V2FePt5 (space group P-4m2) by MACE-MPA-0 (machine-learned potential) => volume per atom 14.5 Å^3/atom
CH4N2Te (space group P2_12_12, orthorhombic), external pressure of 0.5 GPa by rVV10 => volume per atom 13.1 Å^3/atom
InGaPSb (space group R3m) by r²SCAN => volume per atom 27.4 Å^3/atom
BO3Rh (space group R-3c, rhombohedral) by PBEsol => volume per atom 8.9 Å^3/atom
C8H5ClN4 (space group P-1), at 3 GPa by r²SCAN+D3(BJ) => volume per atom 9.3 Å^3/atom
MgCu5S5Se (space group P3m1), +1.5% biaxial strain in the (0001) plane by PBEsol => volume per atom 18.4 Å^3/atom
Ga5Al3PSb7 (space group Pmm2) by r²SCAN => volume per atom 27.9 Å^3/atom
cubic O3SrTi, biaxially strained by +1.2% in the (111) plane by PBEsol => volume per atom 12.0 Å^3/atom [lab value: unstrained O3SrTi (Pm-3m): volume 11.91 Å³/atom (diffraction)]
barium uranium manganese oxide (Ba2UMnO6) (space group Fm-3m, cubic) by optB88-vdW+U (remark: doubtful: the cell isn't fully relaxed) => volume per atom 14.8 Å^3/atom
lanthanum tantalum oxide (LaTaO4) (space group Pbca, orthorhombic), biaxially strained by +2.4% in the (001) plane by PBEsol => volume per atom 14.0 Å^3/atom [lab value: unstrained LaTaO4 (Pbca): volume 13.66 Å³/atom (diffraction)]
cadmium aluminum oxide (CdAl2O4) (space group P2_1/m, monoclinic) by HSE06 => volume per atom 10.2 Å^3/atom
yttrium gallium bromide (YGaBr6) (space group Fm-3m, cubic) by HSE06 => volume per atom 37.4 Å^3/atom
rubidium iron fluoride (Rb2FeF5) (space group P4/mmm, tetragonal), uniaxial strain ∥ [001]: +3% by PBEsol => volume per atom 19.1 Å^3/atom [lab value: unstrained Rb2FeF5 (Pnma): volume 16.48 Å³/atom (diffraction)]
ordered PbSn0.5Si0.5P2 (space group I-4, tetragonal) by HSE06 => volume per atom 24.8 Å^3/atom
C14H12N2O4 (space group P-1, triclinic), biaxially strained by +1.6% in the (001) plane by r²SCAN+D3(BJ) => volume per atom 9.2 Å^3/atom [lab value: unstrained C14H12N2O4 (P-1): volume 9.71 Å³/atom (173 K, diffraction)]
palladium silicide (Pd2Si) (space group P-62m, hexagonal) by PET-OMAD-S (machine-learned potential) => volume per atom 13.9 Å^3/atom [lab value: volume 13.94 Å³/atom (diffraction)]
RuIn3 (space group P42/mnm), -0.5% uniaxial strain along [100] by PBEsol => volume per atom 22.0 Å^3/atom
Pb4GeS4Se (space group R3m) by PET-OMat-S (machine-learned potential) => volume per atom 26.4 Å^3/atom
ScPt5In2 (space group I4/mmm), +1.5% biaxial strain in the (001) plane by PET-OMAD-S (machine-learned potential) => volume per atom 16.5 Å^3/atom
CGeSi (space group Ima2, orthorhombic), external pressure of 9 GPa by WC => volume per atom 12.8 Å^3/atom
indium bismuth telluride (In3BiTe4) (space group I4/mmm, tetragonal) by r²SCAN => volume per atom 31.7 Å^3/atom
magnesium cobalt bismuth oxide (MgCo2BiO6) (space group R3, rhombohedral), external pressure of 12 GPa by PET-OMat-S (machine-learned potential) => volume per atom 9.7 Å^3/atom
TaSe2 (space group R3m), at 6 GPa by LDA => volume per atom 18.9 Å^3/atom [lab value: TaSe2 (P63/mmc) at ambient pressure: volume 21.67 Å³/atom (diffraction)]
As6Ga4In3Sb (space group R3m, rhombohedral), biaxially strained by -2% in the (0001) plane by PBEsol => volume per atom 25.2 Å^3/atom
AcAuO6Te (space group P312, trigonal) by r²SCAN => volume per atom 15.2 Å^3/atom
barium yttrium oxide (Ba3Y4O9) (space group R3, rhombohedral) by PBEsol => volume per atom 16.7 Å^3/atom
Co-Pt-Fe compound CoPt6Fe5 (space group Cmmm, orthorhombic) by PBEsol => volume per atom 13.3 Å^3/atom
NaCl-type NpSe by PBEsol => volume per atom 23.0 Å^3/atom
CsIBr6 (space group P-1), started as P1 by TM => volume per atom 37.1 Å^3/atom
rutile NbO2 (space group P42/mnm) by PET-OMat-S (machine-learned potential) => volume per atom 12.3 Å^3/atom [lab value: NbO2 (I41/a): volume 11.72 Å³/atom (diffraction)]
ordered NbFeRuAl0.75Ga0.25 (space group P-43m, cubic) by r²SCAN => volume per atom 13.7 Å^3/atom
Cd5S4Se (space group I4/m) by PBEsol => volume per atom 20.3 Å^3/atom